GW (G0W0 from HSE06) gives GaS (space group R-3m) (-1.5% uniaxial strain along [0001]) a computed lowest direct bandgap of 3.067 eV. In the lab, GaS (3-layer polytype, R-3m) shows a band gap of 2.55 eV (film, room-temperature photoluminescence).
M08-HX predicts that magnesium lithium vanadium oxide (MgLiVO₄) (space group Cmcm, #63) (pressurized to 10 GPa) has a computed lowest direct bandgap of 8.924 eV. Experiment gives MgLiVO4 (Cmcm) at ambient pressure a band gap of 3.43 eV (powder, UV-Vis diffuse reflectance).
PBEsol+D3(BJ) gives chalcopyrite cadmium silicon arsenide ((100) plane strained biaxially by +1%) a computed lowest direct bandgap of 0.498 eV. Experiment gives unstrained CdSiAs2 (I-42d) a band gap of 1.6 eV.
sX-LDA predicts that alpha-germanium selenide (space group Pnma, #62) has a computed lowest direct bandgap of 1.121 eV. Experiment gives it a smallest direct gap of 1.15 eV (single crystal, room-temperature absorption).
DD-r²SCANH gives CsIF (space group I4/mmm, #139) a computed lowest direct bandgap of 4.561 eV.
HISS predicts that Sc2ZnGeN4 (space group I-4) (+2.4% biaxial strain in the (110) plane, other dimensions held) has a computed lowest direct bandgap of 4.600 eV.
HSE06 gives Hg2Zn2STe2Se (space group Pm) a computed lowest direct bandgap of 0.308 eV and a directionally averaged hole effective mass (harmonic mean) of 0.158 mₑ.
r²SCAN gives Mg2HfTiN4 (space group P2/m) a computed lowest direct bandgap of 0.941 eV.
HSE06 gives RbLiBr2 (space group Immm) (at 4.5 GPa) a computed lowest direct bandgap of 5.629 eV.
GW (G0W0 from HSE06) predicts that tetragonal lead titanate (space group P4mm, #99) has a computed lowest direct bandgap of 4.464 eV.
HSE06 predicts that Cd₃Ga₃As₃SeS₂ (space group Cm, #8) (same cell size and shape as Cd₃Ga₃Sb₃SeS₂) has a computed lowest direct bandgap of 0.477 eV.
SCAN+rVV10 predicts that lanthanum lutetium oxide (La₃LuO₆) (space group P3m1, #156) has a computed lowest direct bandgap of 4.358 eV.